DFT results

Calculations on InGaAl2O6 (space group Cm) (-3% uniaxial strain along [100], other dimensions held) with HSE06@PBE yield a theoretical direct band gap of 4.016 eV.
Calculations on VTa2NbS8 (space group Pmmm) (-1% biaxial strain in the (001) plane) with r2SCAN yield a magnetic moment of 0.2 μB per atom.
Calculations on RbFeF4 (space group P4/mmm) (+2% biaxial strain in the (001) plane) with PBEsol yield a cell volume per atom of 17 Å3/atom. In experiments on unstrained RbFeF4 (Pbcm), the volume is 15.30 Å³/atom (diffraction).
With WC, we obtain for Se (space group P3121) a theoretical direct band gap of 0.448 eV. In experiments on Se (P3121), the smallest direct gap is 1.95 eV (at an unstated temperature).
Calculations on KCr3O8 (space group C2/m) (FM) with LDA+U yield a maximum spin magnetic moment on a single atom of 2.030 Bohr magnetons.
With r2SCAN+rVV10, we obtain for α-Hg2MoO4 (space group C2/c) a lattice parameter a of 8.717 Å, a unit cell dimension b of 11.58 Å, a lattice parameter c of 4.896 Å, a crystal density of 8.274 g cm⁻³, an average nearest-neighbor distance of 1.913 Å and an angle β between the conventional lattice vectors a and c of 114.3 °.
Calculations on InGaO3 (space group P63/mmc) (+0.8% biaxial strain in the (0001) plane) with PBE yield an ε⊥ (normal to the (0001) plane) of -0.758 %.
With WC, we obtain for beta-Ti an average DOS within approximately ±0.2 eV of the Fermi level of 2.158 states/eV per atom and a mean carrier speed at the Fermi energy of 3.108 10⁵ m/s.
With r2SCAN, we obtain for LiAg7O4 (space group R-3m) a theoretical band-gap energy of 0.7 eV.
Calculations on PtPdSi2 (space group Pmn21) (+2% biaxial strain in the (010) plane, other dimensions held) with PET-OMAD-S (machine-learned potential) yield a strain energy per atom of 13.28 meV per atom and an average in-plane normal stress (+ tensile, − compressive) of 6.849 GPa.
Calculations on Ta2C (space group Pbcn) with WC yield a heat of formation of -0.7 eV atom⁻¹. Experiment gives Ta2C (hexagonal, P-3m1) a formation enthalpy of -213.4 kJ/mol (298 K).
Calculations on In8P5As3 (space group Pm) (ε_[100] = +0.8%, uniaxial) with PBE yield a distance from As to its farthest first-shell neighbor of 2.679 Å and an average transverse strain of -0.150 %.
With PBEsol, we obtain for TiNbCN (space group R3m) a cell volume per atom of 10 Å3/atom.
Calculations on BaPbSn2O6 (space group P4/mmm) (ε_[001] = +0.5%, uniaxial) with SevenNet-0 (machine-learned potential) yield a cell volume per atom of 14 Å3/atom.
Calculations on rock-salt ZnO with r2SCAN yield a cell volume per atom of 10 Å3/atom. When ZnO (P63mc) is measured, the volume is 11.90 Å³/atom (298 K, diffraction).
Calculations on InGaSe2 (space group I222) with PBE (remark: doubtful: it includes the strain energy of another functional's geometry) yield a heat of formation of -0.4 eV atom⁻¹.
Calculations on Na3TaNb2O9 (space group P-3m1) (ε_biax = +3% in the (0001) plane, all other strains zero) with PBE yield an average nearest-neighbor distance of 2.186 Å, a shortest O–neighbor distance in the first coordination shell of 2.024 Å and a distance from O to its farthest first-shell neighbor of 2.029 Å.
With PBE, we obtain for HfSi2N4 (space group Pm) a crystal density of 5.582 g cm⁻³, an average nearest-neighbor distance of 1.797 Å, a lattice parameter a of 7.842 Å, a unit cell dimension b of 3.083 Å, a lattice parameter c of 7.863 Å and an angle β between the conventional lattice vectors a and c of 114.5 °.
Calculations on AlB7P8 (space group Pmm2) with PET-MAD-S 1.6+D3(BJ) (machine-learned potential) yield a cell volume per atom of 17 Å3/atom.
With PBEsol, we obtain for Pb6CdSe7 (space group R-3m) a heat of formation of -0.5 eV atom⁻¹.
Calculations on Mg2HgSeTe2 (space group I-4m2) with WC yield a cell volume per atom of 31 Å3/atom.
Calculations on Fe5Pd4Pt (space group P4/mmm) with WC yield a magnetic moment of 1.6 μB per atom.
With PBEsol, we obtain for YHfFe4 (space group F-43m) (AFM, alternating (001) planes) an average DOS within approximately ±0.2 eV of the Fermi level of 1.604 states/eV per atom, a maximum spin magnetic moment on a single atom of 0.897 Bohr magnetons and an E − EFM (reference started ferromagnetic) of 135.8 meV per Fe atom.
Calculations on Ca2InGe (space group Fmmm) with vdW-DF-cx (remark: doubtful: it includes the strain energy of another functional's geometry) yield a heat of formation of -0.6 eV atom⁻¹.